DFT results

Calculations on orthorhombic SrCd2S3 (#65) with PBEsol yield a unit-cell parameter a of 5.172 Å, a b-axis length of 14.88 Å, a unit cell dimension c of 3.933 Å, a ρ of 4.483 g/cm^3 and a mean NN distance of 2.615 Å.
With PBEsol, we obtain for SrCaCd4Bi4 (P2/m) (+3% biaxial strain in the (001) plane, other dimensions held) a mean NN distance of 3.056 Å, a shortest Bi nearest-neighbour distance of 2.973 Å and a longest Bi–X distance (X = first-shell neighbor) of 3.473 Å.
With PBEsol, we obtain for tetragonal Cs3NiCl5 (#140) (remark: doubtful: the gap is so narrow that the bands may be crossed or inverted) a calculated E_gap of 0.1 eV.
With TASK, we obtain for MgZnSe2 (R3m) a calculated Eg (direct) of 3.304 eV.
Calculations on orthorhombic PtNi5 (#65) (ferromagnetic) with PBE yield a D(E) averaged from about 0.4 eV below to about 0.4 eV above EF of 1.502 states/eV per atom, a spin polarization ratio near the Fermi energy of -64.77 % and a highest spin moment of any atom of 0.747 μ_B.
Calculations on rhombohedral GaAlP2 (#160) with GFN1-xTB (tight binding) yield a mean atomic volume of 22 Å^3/atom.
With optB88-vdW, we obtain for fluorite-type PtGa2 (#225) a mean atomic volume of 18 Å^3/atom. Measurements on PtGa2 (Fm-3m) find a volume of 17.21 Å³/atom (diffraction).
With PBEsol, we obtain for wurtzite CdS (+2.4% biaxial strain parallel to (11-20), zero out-of-plane strain) a hole eff. mass (directional harmonic avg.) of 0.306 m0, a total energy per atom referenced to zero strain of 10.44 meV/atom and an average in-plane stress (σxx + σyy)/2 (tensile > 0) of 2.974 GPa. As measured, unstrained CdS (wurtzite, P63mc) has a hole mass of 0.8 m_e.
Calculations on hexagonal W3MoS8 (#187) with HSE06@PBE yield a calculated E_gap of 1.4 eV. Experimentally, Mo0.25W0.75S2 (alloy, P63/mmc) has an optical gap of 1.9 eV (1 layer, reflectance contrast at room temperature).
Calculations on orthorhombic TiWO5 (#38) ((100)-plane biaxial strain: -0.75%) with PBE yield a longest O–X distance (X = first-shell neighbor) of 2.018 Å and a strain perpendicular to the (100) plane of 0.092 %.
Calculations on α-Ga2O3 (#167) (uniaxial [11-20] strain of -2.4%) with PBEsol yield a ⟨ε⊥⟩ of 0.817 %.
Calculations on monoclinic MgSiO3 (#8) with r²SCAN yield a formation enthalpy of -2.8 eV per atom. In the lab, MgSiO3 (I) shows a formation enthalpy of -1548.9 kJ/mol, or -3.2107 eV/atom (298.15 K, HF solution calorimetry).
Calculations on orthorhombic ZrGe (#63) with PBE yield a formation enthalpy of -0.6 eV per atom.
Calculations on cubic YN (#225) (in the InN lattice) with HSE06 (remark: doubtful: the step to a band edge, which was taken from another method's bands, may not hold here) yield a calculated Eg (direct) of 1.226 eV. When unstrained YN (Fm-3m) is measured, the smallest direct gap is 1.45 eV (powder, optical absorption edge).
With r2SCAN+D3(BJ), we obtain for InGaAl2N4 (P-42m) (+6.75% shear strain between [110] and [001]) a hole eff. mass (directional harmonic avg.) of 0.558 m0, a total energy per atom referenced to zero strain of 23.73 meV/atom and a shear stress of 9.614 GPa.
Calculations on hexagonal Pt7Si4 (#187) with PBE yield a ρ of 14.02 g/cm^3, a mean NN distance of 2.453 Å, a unit-cell parameter a of 3.975 Å, a unit cell dimension c of 12.79 Å and an average distance from the Pt site to its first coordination shell of 2.840 Å.
Calculations on a 2D sheet of ZrPtS2Se2 with HSE06 yield a calculated Eg (direct) of 1.718 eV.
Calculations on ScInN2 (R-3m) with LDA yield an effective mass of electrons of 0.70 m0.
Calculations on stannite Cu2CoSnS4 with PBE yield a formation enthalpy of -0.3 eV per atom.
With LDA, we obtain for Hf2ZrTiO8 (P-42m) (-1% biaxial strain in the (001) plane) a calculated E_gap of 3.4 eV.
With MACE-MPA-0 (machine-learned potential), we obtain for Pb2ZnTe3 (I4/mmm) a formation enthalpy of -0.3 eV per atom.
With PBE, we obtain for tetragonal LiAu2Sb2 (#139) a mean atomic volume of 26 Å^3/atom.
Calculations on cubic K2TaNbO6 (#225) with PBE yield a mean atomic volume of 13 Å^3/atom.
Calculations on rhombohedral Gd2SeP (#166) ((0001)-plane biaxial strain: +1.5%) with r²SCAN yield an average band velocity magnitude at EF of 6.065 10⁵ m/s and a highest spin moment of any atom of 6.808 μ_B.